DFT results

Compound & Symmetry & Case & experimental value & Theory & Remark & Result \\
\hline
InAgNi2 & P-6m2, #187 & (0001) in-plane biaxial strain of +1.5% & - & DFT-PBEsol & - & computed band gap 0.00 eV \\
chalcopyrite MgSiN2 & - & -1.5% strain applied along the [110] axis & - & DFT-PBE & - & mean transverse normal strain 0.527 % \\
MoW3Ta2N6 & Amm2, #38 & - & - & DFT-PBE & - & V/N 10.5 Å³/atom \\
BaCa2PbS & P4/mmm & - & - & WC & doubtful & density of states within about 0.2 eV of the Fermi energy 0.167 states/eV per atom \\
NiB & Pm-3m, #221 & - & - & PET-OMat-S (machine-learned potential) & - & GH 45.43 GPa; VRH Young's modulus 129.2 GPa; C11 316.3 GPa; C12 256.7 GPa; C44 60.26 GPa; Poisson's ratio (Hill) 0.422 \\
ordered Sn0.5Si0.5O2 & P21, #4 & lattice parameters set to GeSiO4 values & - & HSE06@PBE & - & computed band gap 4.32 eV \\
HfTiPb2O6 & Amm2, #38 & - & - & revPBE & doubtful: it includes the strain energy of another functional's geometry & formation energy per atom -2.32 eV atom⁻¹ \\
CuAu-ordered InCuSe2 & - & +3% strain applied along the [001] axis & unstrained InCuSe2 (I-42d): highest zone-centre phonon 212 cm⁻¹ (unpolarised far-infrared reflectivity) & PBE+D3(BJ) & without LO-TO splitting & ω_max(Γ) 210 cm-1 \\
ordered Hf0.75Ti0.25N & I4/mmm, #139 & (001) in-plane biaxial strain of +2.4% & - & DFT (LDA) & - & computed band gap 0.00 eV \\
gamma-InSe & R3m & -2% uniaxial strain along [11-20] & - & PBE+D3 & - & V/N 29.9 Å³/atom \\
SnHfSrBaO6 & P4/n, #85 & - & - & SevenNet-l3i5 (machine-learned potential) & - & highest Γ-point phonon frequency of the simulation cell 777.2 cm-1; energy difference ΔE with respect to the I-4 ordered configuration -1.759 meV atom⁻¹ \\
Zr3GeO8 & Cmmm, #65 & - & - & DFT-PBEsol & - & lowest optical phonon frequency at Γ (imaginary shown as negative) 60.28 cm-1 \\
Sn2GeSe3 & P-3m1 & - & - & rev-vdW-DF2 & - & V/N 26.7 Å³/atom \\
TaScPb2O6 & Pmm2, #25 & - & - & DFT (LDA) & - & formation energy per atom -2.78 eV atom⁻¹ \\
Ir2TiHfSi4 & Pm, #6 & - & - & PET-MAD-S 1.6 (machine-learned potential) & - & GH 43.71 GPa; VRH Young's modulus 117.7 GPa; Poisson's ratio (Hill) 0.346; longitudinal wave speed cL in a polycrystal 4.287 km/s; isotropic aggregate VS 2.082 km/s; elastic Debye temperature θD 283.1 K \\
ordered Pd2Ge0.5Si0.5 & C2/m, #12 & - & - & PET-OMat-S (machine-learned potential) & doubtful & formation energy per atom -0.54 eV atom⁻¹ \\
ZnCa3O4 & Pmm2, #25 & - & - & SevenNet-l3i5 (machine-learned potential) & - & V/N 15.5 Å³/atom \\
rhombohedral Ni3S2 & - & - & - & DFT-r2SCAN & - & lowest optical phonon frequency at Γ (imaginary shown as negative) 192.9 cm-1 \\
ordered Ga0.5Al0.5As & P3m1, #156 & - & - & PBEsol+D3(BJ) & - & V/N 22.4 Å³/atom \\
luzonite-type In0.25Ga0.75As & - & (001) in-plane biaxial strain of +2.4% & In0.25Ga0.75As (alloy, F-43m): band gap 1.18 eV (film, strained on GaAs, optical measurement) & DFT-r2SCAN & - & computed band gap 0.26 eV \\
AlGa2PAs2 & Cm, #8 & (001) in-plane biaxial strain of +1% & - & PET-OMAD-S (machine-learned potential) & - & total energy per atom referenced to zero strain 1.585 meV atom⁻¹; direction-averaged in-plane stress σip (positive for tension) 1.168 GPa \\
Ga & Cmce & +1% biaxial strain in the (100) plane, other dimensions held & - & DFT-PBEsol & - & density of states within about 0.2 eV of the Fermi energy 0.216 states/eV per atom; mean carrier speed at the Fermi energy 7.872 10⁵ m/s \\
Pb3C2Ge & P3m1 & - & - & r²SCAN+rVV10+SOC & doubtful: it includes the strain energy of another functional's geometry & formation energy per atom 1.15 eV atom⁻¹ \\
alpha-FeBiO3 & - & -1% strain applied along the [1-100] axis & - & CHGNet 0.3.0 (machine-learned potential) & - & total energy per atom referenced to zero strain 0.426 meV atom⁻¹; σ (uniaxial, tension positive) -1.139 GPa \\